Computed values

1. RhO2 (P42/mnm): DFT (PBEsol) density of states within about 0.2 eV of the Fermi level 0.596 states/eV per atom, shear modulus (Hill average) 100.6 GPa, Young's modulus (Hill average) 268.4 GPa, elastic constant C11 307.5 GPa, elastic constant C12 252.3 GPa, elastic constant C13 193.2 GPa
2. Ga3PBi2 (I-4m2): r2SCAN meta-GGA (remark: doubtful) density of states within about 0.2 eV of the Fermi level 0.044 states/eV per atom
3. Nb (Im-3m): DFT (PBE) density of states within about 0.2 eV of the Fermi level 1.475 states/eV per atom, mean Fermi velocity 5.728 10⁵ m/s, Drude plasma energy (mean over directions) 9.416 eV, resistivity times mean free path, ρλ (mean over directions) 3.831 10⁻¹⁶ Ω m² [lab value: plasma energy = 7.91 eV (from infrared Drude fit, optical), product of resistivity and mean free path = 3.72 10⁻¹⁶ Ω m² (the material constant of Mayadas et al.)]
4. NbW3 (Pm-3m), in the NbIr3 lattice: DFT (PBE) density of states within about 0.2 eV of the Fermi level 1.235 states/eV per atom, mean Fermi velocity 4.174 10⁵ m/s
5. L21 HfNi2Al: WC density of states within about 0.2 eV of the Fermi level 0.708 states/eV per atom, mean Fermi velocity 3.827 10⁵ m/s
6. Rh3Cu (P-6m2): DFT (PBEsol) density of states within about 0.2 eV of the Fermi level 1.428 states/eV per atom, mean Fermi velocity 3.201 10⁵ m/s, shear modulus (Hill average) 105.3 GPa, Young's modulus (Hill average) 277.5 GPa, elastic constant C11 441.5 GPa, elastic constant C12 174.6 GPa
7. Nb2Zr2CN (P4mm), in the Nb2W2CN lattice: DFT (PBE) density of states within about 0.2 eV of the Fermi level 0.715 states/eV per atom
8. beta-brass (CuZn) (Pm-3m): DFT (PBEsol) density of states within about 0.2 eV of the Fermi level 0.244 states/eV per atom, mean Fermi velocity 12.89 10⁵ m/s, Drude plasma energy (mean over directions) 9.752 eV, resistivity times mean free path, ρλ (mean over directions) 7.030 10⁻¹⁶ Ω m²